At the GGA-PBE level, MgIn (P-6m2) shows a ρ_calc of 4.739 g/cm^3, a nearest-neighbor distance averaged over all atoms of 3.128 Å, a lattice constant a of 3.399 Å, a length of lattice vector c of 4.873 Å and an average of the 12 shortest interatomic distances from the Mg site of 3.264 Å.

At the PBE+D3(BJ) level, rhombohedral cadmium chloride (CdCl₂) (R-3m, no. 166) (+3% biaxial strain in the (0001) plane, other dimensions held) shows a nearest-neighbor distance averaged over all atoms of 2.685 Å, a shortest Cd–neighbor distance in the first coordination shell of 2.685 Å and a longest Cd–neighbour distance in the first coordination sphere of 2.685 Å.

According to GGA-PBE, alpha-PbO2-type tin dioxide has a calculated minimum vertical band gap of 1.341 eV. When SnO2 (Pbcn) is measured, the band gap is 3.74 eV (film, optical transmission).

According to PBE+D3(BJ), trigonal copper zinc silicon selenide (Cu₂ZnSiSe₄) (P-3m1, no. 164) has an atomic volume of 21.2 Å^3/atom.

According to PET-MAD-S 1.6 (machine-learned potential), rhombohedral MgBeSe₂ (R-3m, no. 166) (remark: without LO-TO splitting) has a highest Γ-point phonon frequency of 426 1/cm.

According to GGA-PBEsol, CuAl2-type AgIn₂ (+2.4% biaxial strain in the (100) plane) has an atomic volume of 22.1 Å^3/atom. Experiment gives unstrained AgIn2 (I4/mcm) a volume of 22.17 Å³/atom (diffraction).

According to GGA-PBE, Sc5AlN6 (C2/m) has a calculated bandgap of 0.15 eV.

At the DFT-LDA level, hexagonal VMoN₂ (P-6m2, no. 187) (-1% biaxial strain in the (0001) plane) shows an atomic volume of 8.9 Å^3/atom.

According to DFT-LDA, MgCo2O3 (Imm2) (remark: not the ground state) has a magnetic moment per atom of 1.00 μB/atom.

According to GGA-PBE, a two-dimensional (2D) nanosheet of HfZrTaS₆ (+3% biaxial strain in its plane) has an E_vac − EF of 5.18 eV.

At the GGA-PBEsol level, VO2 (I4/m) shows a ρ_calc of 3.917 g/cm^3, a nearest-neighbor distance averaged over all atoms of 1.843 Å, a lattice constant a of 9.998 Å, a length of lattice vector c of 2.814 Å and a d_min(V–any atom) of 1.829 Å. Measurements on VO2 (I4/m) find a = 8.476, c = 3.824 Å (VO2 (A_H)). Measurements on VO2 (P21/c) find a density of 4.65 g/cm³.

At the GGA-PBE level, tetragonal CoNiSi₄ (P4/mmm, no. 123) (+1.5% uniaxial strain along [001], other dimensions held) shows a density of electronic states g(E) within roughly 0.2 eV on either side of the Fermi level of 0.212 states/eV per atom.